First-principles data

1. antifluorite Ir2P: MACE-MPA-0 (machine-learned potential) cell volume per atom 14.2 Å3/atom; vs measured: volume = 14.19 Å³/atom (diffraction)
2. In3Ga2P3As2 (No. 44): DFT (PBE) cell volume per atom 25.5 Å3/atom
3. Sc2InN3 (No. 164), +1% biaxial strain in the (0001) plane: DFT-LDA cell volume per atom 11.5 Å3/atom
4. rock-salt InSb, -0.5% uniaxial strain along [111]: PET-MAD-S 1.6 (machine-learned potential) cell volume per atom 28.0 Å3/atom; vs measured: unstrained InSb (F-43m): volume = 33.85 Å³/atom (diffraction)
5. Sr3HfTiO7 (I4mm), +1.2% biaxial strain in the (001) plane: r2SCAN meta-GGA cell volume per atom 14.1 Å3/atom
6. KClF2 (R-3m): DFT (PBEsol) cell volume per atom 17.4 Å3/atom
7. Sr2NbTiO6 (No. 123), at 4 GPa: DFT (PBEsol) cell volume per atom 12.2 Å3/atom
8. AgGaO2 (No. 160): DFT (PBEsol) cell volume per atom 13.2 Å3/atom; vs measured: AgGaO2 (Pna21): volume = 13.59 Å³/atom (293 K, diffraction)
9. Be2ZnCdO4 (No. 6): MACE-MPA-0 (machine-learned potential) cell volume per atom 10.2 Å3/atom
10. Ga6Al2SbAs7 (No. 156): GFN1-xTB (tight binding) cell volume per atom 24.0 Å3/atom
11. BaSrTi2O6 (No. 123), -2% biaxial strain in the (110) plane: DFT (PBE) cell volume per atom 12.3 Å3/atom
12. CoCu (No. 187), -1.6% biaxial strain in the (10-10) plane: DFT (PBE) cell volume per atom 11.3 Å3/atom
13. Sr3SiSe (No. 156): PET-OMat-S (machine-learned potential) cell volume per atom 35.5 Å3/atom
14. K2SrC2O6 (No. 166): DFT (PBEsol) cell volume per atom 14.8 Å3/atom
15. Ba3TaTi2O9 (No. 123), at 9 GPa: DFT (PBEsol) cell volume per atom 12.4 Å3/atom
16. SnTi3Te8 (No. 81): SevenNet-0 (machine-learned potential) (remark: doubtful: it relaxed to a cell whose proportions differ from the given one's by over 8%) cell volume per atom 28.9 Å3/atom
17. TiNi (No. 129), +2% biaxial strain in the (001) plane: PET-OMAD-S (machine-learned potential) cell volume per atom 13.4 Å3/atom; vs measured: unstrained TiNi (P21/m): volume = 13.73 Å³/atom (diffraction)
18. BaSc2TiO6 (R32): DFT (PBEsol) cell volume per atom 13.1 Å3/atom
19. Ga5PAs4 (No. 160): GFN1-xTB (tight binding) cell volume per atom 23.7 Å3/atom
20. Si2GeSn (No. 156), +0.8% biaxial strain in the (11-20) plane: SevenNet-l3i5 (machine-learned potential) cell volume per atom 24.8 Å3/atom
21. AgSeVO5 (Pbcm), +0.75% biaxial strain in the (100) plane: DFT (PBEsol) cell volume per atom 13.3 Å3/atom
22. Fe3Co4Ni2Si3 (No. 164): MACE-MPA-0 (machine-learned potential) cell volume per atom 11.2 Å3/atom
23. CeAsP (P4/nmm): MACE-MPA-0 (machine-learned potential) cell volume per atom 21.5 Å3/atom
24. Sb2Fe2P3Cl3 (No. 25): SevenNet-l3i5 (machine-learned potential) (remark: doubtful: it relaxed to a cell whose proportions differ from the given one's by over 8%) cell volume per atom 21.7 Å3/atom